PBEsol predicts that Cd4SnSiO8 in I-4, tetragonal (ε_[001] = -0.75%, uniaxial) has a lattice constant a of 7.657 angstrom, a c of 6.905 angstrom, a crystal density of 5.943 g/cc, an average distance from each atom to its closest neighbor of 1.917 angstrom, a shortest Si–neighbor distance in the first coordination shell of 1.657 angstrom and a longest Si bond length in the first coordination shell of 1.657 angstrom.
PET-MAD-S 1.6 (machine-learned potential) gives PbSiGe2 in P-4m2, tetragonal (+1% (001) biaxial strain, out-of-plane dimension fixed) a strain energy per atom of 2.140 meV per atom and an average of the two in-plane principal stresses (tension taken as positive) of 1.278 GPa.
PBEsol gives GaSb in P4/mmm, tetragonal a volume of 23 A^3/atom.
PBE predicts that InGa2AlAs4 in Cm, monoclinic has a hole effective mass (harmonic mean over directions) of 0.105 m₀.
MACE-MPA-0 (machine-learned potential) predicts that B20 NiSi in P213 has a volume of 11 A^3/atom. Measurements on NiSi (Pnma) find a volume of 12.10 Å³/atom (diffraction).
PBEsol gives YGa2N3 in P21/m, monoclinic a hole effective mass (harmonic mean over directions) of 0.841 m₀.
HSE06 gives CuTaO3 in Cmcm a calculated energy gap of 2.6 eV. As measured, CuTaO3 (R-3c) has a band gap of 2.23 eV (powder, diffuse reflectance).
PET-OMat-S (machine-learned potential) predicts that In2Fe2CSe in P4mm (+1.6% biaxial strain in the (001) plane, other dimensions held) has a strain energy per atom of 5.273 meV per atom and an average of the two in-plane principal stresses (tension taken as positive) of 2.657 GPa.
PET-MAD-S 1.6 (machine-learned potential) predicts that BaHfInSi2 in Cmmm, orthorhombic (at 1.5 gigapascals) has a volume of 23 A^3/atom.
PBEsol gives SrZn2N2 in P-3m1 a hole effective mass (harmonic mean over directions) of 0.192 m₀.
PBE+D3(BJ) gives VReS3Se in P3m1 a DOS near E_F (about ±0.4 eV) of 0.692 states/eV per atom, a spin polarization near the Fermi level of -1.09 % and a largest on-site spin moment of 0.422 μB.
PBEsol gives AuLiI2 in R3m a shear modulus (VRH average) of 5.75 GPa, a VRH Young's modulus of 16.00 GPa, a stiffness matrix element C11 of 40.54 GPa, a stiffness matrix element C12 of 27.15 GPa and a stiffness matrix element C13 of 16.71 GPa.
LDA predicts that TaNbO5 in Pm (-1% uniaxial strain along [001]) has a hole effective mass (harmonic mean over directions) of 1.912 m₀, a strain energy per atom of 0.389 meV per atom and a uniaxial tensile stress (negative in compression) of -0.463 GPa.
PBE predicts that Sr2TiNbO6 in P4/mmm, tetragonal (+3% (001) biaxial strain, out-of-plane dimension fixed) has an average distance from each atom to its closest neighbor of 2.183 angstrom, a shortest Nb–neighbor distance in the first coordination shell of 2.006 angstrom and a longest Nb bond length in the first coordination shell of 2.064 angstrom.
r2SCAN+rVV10 predicts that MoTe2 in P21/m, monoclinic (remark: doubtful: it includes the strain energy of another functional's geometry) has a formation energy from the elements of -0.3 eV per atom. In experiments on it, the formation enthalpy is -84 kJ/mol (powder, 298.15 K, quoted from O'Hare and Hope).
AM05 predicts that HfRh3 in Pm-3m (-3.6% biaxial strain in the (001) plane, other dimensions held) has a DOS near E_F (about ±0.2 eV) of 0.796 states/eV per atom, a mean magnitude of the group velocity on the Fermi surface of 4.751 10⁵ m/s, a strain energy per atom of 74.27 meV per atom and an average of the two in-plane principal stresses (tension taken as positive) of -24.65 GPa.
PBEsol predicts that a 2D sheet of ordered FeS0.5Se0.5 (ε = +3% along the shortest lattice translation, zero transverse strain) has a calculated energy gap of 0.0 eV.
SevenNet-l3i5 (machine-learned potential) predicts that InAlPAs in Pmm2, orthorhombic ((001) in-plane biaxial strain of -1.5%) has a volume of 25 A^3/atom.
PBE+D3 gives ordered InTe0.5Se0.5 in R3m, rhombohedral a volume of 33 A^3/atom.
SevenNet-l3i5 (machine-learned potential) predicts that CaZnO2 in P-4m2, tetragonal (remark: without LO-TO splitting) has a highest phonon wavenumber at q = 0 (without LO–TO splitting) of 516 1/cm.
PBEsol predicts that PtGe in P-3m1, trigonal has a volume of 20 A^3/atom. When PtGe (Pnma) is measured, the volume is 16.14 Å³/atom (diffraction).
PBE gives HfZr2TiO8 in P-42m, tetragonal a calculated energy gap of 3.4 eV.
PBE predicts that Mn2CoNiSb2 in R3m, rhombohedral ((11-20) in-plane biaxial strain of -0.8%) has a largest on-site spin moment of 3.478 μB, a strain energy per atom of 1.386 meV per atom and an average of the two in-plane principal stresses (tension taken as positive) of -1.617 GPa.
MACE-MPA-0 (machine-learned potential) predicts that K2Zn3N2Te in P6/mmm, hexagonal has a volume of 26 A^3/atom.
PBE0 predicts that rutile MgF2 has a calculated energy gap of 9.9 eV. In the lab, MgF2 (P42/mnm) shows a band gap of 12.0 eV.
PBE gives Cs2Al2SO3 in R-3m, rhombohedral (+1.5% (0001) biaxial strain, out-of-plane dimension fixed) an average distance from each atom to its closest neighbor of 2.281 angstrom, a shortest S–neighbor distance in the first coordination shell of 2.384 angstrom and a longest S bond length in the first coordination shell of 2.384 angstrom.
PBE+D3(BJ) gives 2H-WSe2 ((0001) in-plane biaxial strain of -2.4%) (remark: without LO-TO splitting) a highest phonon wavenumber at q = 0 (without LO–TO splitting) of 311 1/cm. Experimentally, unstrained WSe2 (P63/mmc) has a highest zone-centre phonon of 310 cm⁻¹ (resonant Raman scattering).
PBE gives rock-salt CaO (remark: without LO-TO splitting) a highest phonon wavenumber at q = 0 (without LO–TO splitting) of 259 1/cm. In experiments on it, the highest zone-centre phonon is 295 cm⁻¹ (infrared dielectric response).
PBEsol gives pre-perovskite PbTiO3 in I4/m a formation energy from the elements of -2.4 eV per atom. Experimentally, PbTiO3 (macedonite, P4mm) has a formation enthalpy of -1198.7 kJ/mol (298.15 K).
LDA gives Mg2HfTiO6 in Fm-3m, cubic a formation energy from the elements of -2.9 eV per atom.
PET-OMat-S (machine-learned potential) predicts that TiAgAl2 in Fm-3m, cubic has a shear modulus (VRH average) of 29.83 GPa, a VRH Young's modulus of 81.25 GPa, a stiffness matrix element C11 of 119.5 GPa, a stiffness matrix element C12 of 87.30 GPa, a stiffness matrix element C44 of 45.00 GPa and a ν_VRH of 0.362.
SevenNet-l3i5 (machine-learned potential) predicts that Pd2Au3Ag in C2/m has a volume of 17 A^3/atom.